Sr2Ag3ZnAl4 in C222, Mg substituting for Ag (4-fold site), 1 in 9
functional: PBEsol
substitution energy: 0.4 eV

Ti2Ni9Zn in No. 123
functional: r²SCAN
lattice constant a: 3.570 Å
lattice constant c: 10.60 Å

Ca4MgAg3 in No. 123
functional: r²SCAN+SOC
density of states within about 0.4 eV of the Fermi level: 0.698 states/eV per atom

CaVGe3 in No. 194
functional: HSE06
remark: doubtful: it includes the strain energy of another functional's geometry
formation energy: -0.4 eV per atom

InSnSb in No. 156
functional: HSE06
density of states within about 0.4 eV of the Fermi level: 0.321 states/eV per atom

Rb2TcCl2I4 in No. 12, (110)-oriented surface, 18.3 Å film
functional: LDA
remark: doubtful: it includes the strain energy of another functional's geometry
surface energy: 0.2 J/m²

EuAuAs in No. 194, (11-20)-oriented surface, 4.4 Å film
functional: HISS
largest spin moment on one atom: 6.952 μB

α-titanium in No. 194, (10-11)-oriented surface, 6.6 Å film
functional: HISS
calculated band gap: 0.0 eV
experiment: bulk Ti (P63/mmc): band gap 0 eV (a metal, no gap)